niobium hemicarbide (No. 62) was studied in r2SCAN+D3, where its volume equals 13.9 Å³/atom.
Cd1 Cs1 Dy1 Se3 (No. 63) was studied in HSE06+D3, where its volume equals 29.6 Å³/atom. When it is measured, the volume is 31.00 Å³/atom (153 K, diffraction).
B2 TiCo was studied in vdW-DF-cx, where its volume equals 12.8 Å³/atom.
δ-TiH2 (Fm-3m) was studied in r2SCANh, where its volume equals 7.1 Å³/atom. As measured, it has a volume of 7.42 Å³/atom (diffraction).